tetra-auricupride (AuCu) by DFT (r2SCAN) -> K0 158 GPa; vs lab value: AuCu (alloy, Fm-3m): bulk modulus = 163 GPa ((C11+2C12)/3 from measured elastic constants)
hexagonal V4GeSiN2 [P-6m2, #187], (11-20) face, 4.4 Å thick by DFT (LDA) -> DOS near EF (about ±0.2 eV) 0.831 states/eV per atom
monoclinic K2HgTe2 [C2/m, #12], (110) face, 14.6 Å thick by hybrid DFT (HSE06) -> EA 1.4 eV
tetragonal Sr2Cu6As5 [I4/mmm, #139] by PET-OMat-S (machine-learned potential) -> formation energy per atom -0.4 eV atom⁻¹